[GGA-PBE] trigonal MgZnSe2 (P3m1, No. 156): frequency of the lowest Γ-point optical mode (negative values denote imaginary frequencies) = 51.68 cm^-1, one-third of the trace of the high-frequency dielectric tensor = 5.868
[BLYP] rhombohedral Ge4S7Se (R3m, No. 160): atomic volume = 22.6 Å^3/atom
[LDA] tetragonal Sr2HfTiO6 (I4/m, No. 87): atomic volume = 12.3 Å^3/atom
[PET-MAD-S 1.6 (machine-learned potential)] orthorhombic TaWN2 (Imm2, No. 44), +0.5% (001) biaxial strain: strain energy Es = 0.937 meV/atom, mean in-plane stress (negative in compression) = 2.869 GPa
[GGA-PBEsol] Hf2Zr3O10 (R-3m): effective mass of electrons = 0.85 m_e
[GGA-PBEsol] Sb3GaPAs3 (Pmm2): ρ = 6.114 g cm⁻³, mean nearest-neighbour distance = 2.596 Å, cell length a = 3.981 Å, b = 10.99 Å, lattice parameter c = 4.289 Å, mean distance d_avg of the 4 nearest atoms from the Sb site = 2.775 Å
[HSE06@PBE] orthorhombic SiO2 (Ima2, No. 46), P = 16 GPa: theoretical direct gap Eg,dir = 7.741 eV [experimental value: SiO2 (P42/mnm) at ambient pressure: optical gap = 8.75 eV (single crystal, 290 K, optical absorption threshold)]
[rev-vdW-DF2] trigonal Mo2S2SeTe (P3m1, No. 156), -1% (0001) biaxial strain: atomic volume = 20.0 Å^3/atom